Simulation summary

| crystal | space group | case | theory | remark | result | measured |
|---|---|---|---|---|---|---|
| Sn6SiO8 | F-43m | - | SevenNet-0 (machine-learned potential) | without LO-TO splitting | highest Γ-point phonon frequency 733 1/cm | - |
| CoPt3 | P4/mmm | - | EAM (force field) | - | elastic modulus C44 93.18 GPa; Hill-averaged Poisson ratio 0.376; vL (polycrystal) 4.327 km/s; S-wave velocity of the polycrystalline material 1.929 km/s; θD^el 269.0 K | - |
| TiCaGeO5 | C2/c | - | r2SCAN meta-GGA | - | ΔHf -2.9 eV atom⁻¹ | - |
| iron(II) fluoride (FeF2) | I4/mmm | - | PBEsol+SOC | - | density of states within about 0.4 eV of the Fermi energy 0.922 states/eV per atom; largest single-site spin moment (m_max) 3.639 Bohr magnetons; maximum absolute m_orb over all atomic sites 0.094 Bohr magnetons | FeF2 (rutile, P42/mnm): ordered moment = 4.05 μB (powder, for Fe, neutron diffraction) |
| Ga5CoU | P4/mmm | - | DFT (PBEsol) | - | volume 16 Å3/atom | volume = 17.24 Å³/atom (diffraction) |
| PdTiSi | P-62m | - | optB88-vdW | - | volume 15 Å3/atom | - |
| SnCd2La5 | I4/mcm | -3.6% equibiaxial strain in (001), other strain components zero | mBEEF | - | density of states within about 0.4 eV of the Fermi energy 1.163 states/eV per atom | - |
| HgMgSe2 | R3m | - | DFT (PBEsol) | - | ΔHf -0.7 eV atom⁻¹ | - |
| HfS2Br2 | C2/m | - | CAM-B3LYP | - | calculated direct band gap 5.533 eV | - |
| Cu2MgSiS4 | I-42m | - | PET-OMat-S (machine-learned potential) | - | softest optical mode frequency at q = 0 (negative if unstable) 79.29 1/cm | - |
| Ga2Cr5Ti | P-4m2 | +3% uniaxial deformation along [100] | r2SCAN meta-GGA | - | unit-cell edge length c 4.545 Å; mass density 7.367 g/cm^3; shortest Ti–neighbor distance in the first coordination shell 2.251 Å; maximum first-shell bond length around titanium 2.294 Å; ⟨ε⊥⟩ -0.622 % | - |
| CeNiAl | P-62m | - | DFT (PBEsol) | - | ΔHf -0.5 eV atom⁻¹ | - |